Computed values

Crystal	Space group	Case	lab value	Functional	Remark	Result
(100)-oriented tetragonal Ca2PdH4 surface	I4/mmm	7.0 Å slab	-	HSEsol	-	theoretical minimum direct band gap 0.293 eV
Pb2Sn2SeSTe2	Pmm2	-	-	DFT-LDA	-	atomic volume 28.3 Å³/atom
TiV6Mn2	C2/m	-	-	MACE-MPA-0 (machine-learned potential)	-	Hill-averaged shear modulus GH 61.26 GPa; isotropic Young's modulus in the Voigt–Reuss–Hill (VRH) scheme 165.3 GPa; ν (Hill average) 0.349; longitudinal wave velocity of the polycrystalline aggregate 6.347 km/s; vt (polycrystal) 3.053 km/s; Debye temperature from elastic constants 434.5 K
tetragonal scandium oxyfluoride	P41212	Cl at the O position (Cl_O), 25% Cl-doped	-	r2SCAN+D3(BJ)-ATM	-	net μ_spin per cell 1 μ_B; maximum local spin moment 0.226 μ_B
tetragonal Mg2Zn3S5	I-4m2	neutral interstitial O (O_i), 50-atom supercell	-	EV93	-	theoretical widest gap in the density of states around EF 3.014 eV; theoretical energy gap between occupied and unoccupied states 3.014 eV
(11-20)-oriented rhombohedral BaGdO2 surface	R-3m	7.1 Å slab	-	HSE06 hybrid DFT	-	theoretical band-gap energy 0.00 eV
orthorhombic TiCo2Al	Imm2	-	-	PET-OMat-S (machine-learned potential)	-	atomic volume 12.5 Å³/atom
monoclinic K4Pd2TeSe3	Cm	-	-	HSE06 hybrid DFT	-	mass density 4.102 g/cc; average nearest-neighbor distance ⟨dNN⟩ 2.847 Å; cell length a 12.22 Å; lattice constant b 3.839 Å; c-axis length 12.67 Å; β (conventional cell) 89.88 deg
(010)-oriented monoclinic Bi4SeTe5 surface	C2/m	4.3 Å slab	-	DFT (PBEsol)	-	theoretical band-gap energy 0.30 eV
(110)-oriented tetragonal Mg5Ni surface	P4/mmm	6.6 Å slab	-	r2SCAN+rVV10	-	work function φ 3.79 eV
monoclinic Ba2Hf3O8	C2/m	S at the O position (S_O) (site 1 of 3), site fraction 1/16	-	HSE06 hybrid DFT	-	ΔE_sub 2.80 eV
(10-10)-oriented hexagonal LaNi2Ga surface	P63/mmc	3.6 Å slab	-	HSE06 hybrid DFT	-	work function φ 2.97 eV
In2PSb	P1	neutral Sb vacancy (site 1 of 2), 36-atom cell, from the pure elements	-	r2SCAN+SOC	doubtful: it includes the strain energy of another functional's geometry	energy of formation 2.64 eV
(001)-oriented tetragonal Hf5C4N surface	I4/m	9.2 Å slab	-	optPBE-vdW	doubtful: it includes the strain energy of another functional's geometry	surface energy σ 1.89 J m-2
(001)-oriented monoclinic cesium tin chloride surface	-	23.0 Å slab	CsSnCl3 (Pm-3m): ionisation energy 6.44 eV (film, UPS aligned with DFT DOS)	HSE06 hybrid DFT	-	ionization potential (IP) 6.28 eV
monoclinic Cd5ZnS2Te4	Pm	-	-	HISS	-	theoretical widest gap in the density of states around EF 1.607 eV; theoretical energy gap between occupied and unoccupied states 1.607 eV
cubic Ba3Pt4Sn4	I-43m	-	-	BEEF-vdW	-	E_form -0.73 eV atom⁻¹
SrRh2O6	P-31m	neutral O vacancy, 27-atom cell, from the pure elements	-	SevenNet-l3i5 (machine-learned potential)	-	energy of formation 1.25 eV
tetragonal MgRh2PtB	P4/mmm	Ga at the B position (Ga_B), site fraction 1/8	-	PET-MAD-S 1.6 (machine-learned potential)	-	ΔE_sub 1.26 eV
trigonal Rb2KRhCl6	P-3m1	Te at the Cl position (Te_Cl), site fraction 1/18	-	HSE06 hybrid DFT	-	cell length a 7.373 Å; c-axis length 7.674 Å; mean nearest-neighbor distance dNN of the dopant site 2.569 Å; change in cell volume per atom 3.756 %
(001)-oriented orthorhombic TiVGe surface	Pnma	12.0 Å slab	-	DFT (PBEsol)	-	work function φ 4.33 eV
orthorhombic HfNi2Ru4Zn	Amm2	-	-	DFT (PBEsol)	-	theoretical band-gap energy 0.00 eV
MgYAu2Zn2	P-3m1	(11-20) surface, 6.7 Å film	-	HSE06 hybrid DFT	-	average DOS within approximately ±0.2 eV of the Fermi level 0.543 states/eV per atom
orthorhombic Rb3AuSn4	Pmmn	Ni at the Au position (Ni_Au), site fraction 1/4	-	DSH	-	net μ_spin per cell 1 μ_B; maximum local spin moment 1.000 μ_B